Within GGA-PBE, MgGe2F6 (space group Pnnm) is found to have a volume per atom of 20 Å^3/atom.

MnSO4 (space group Imma) was studied in r²SCAN, where its volume per atom equals 14 Å^3/atom. In experiments on MnSO4 (Cmcm), the volume is 12.09 Å³/atom (diffraction).

Within r2SCAN+rVV10, KBeSb (space group P6_3/mmc) is found to have a volume per atom of 27 Å^3/atom.

Within r2SCAN+rVV10, WTe2 (space group Pnnm) is found to have a volume per atom of 24 Å^3/atom.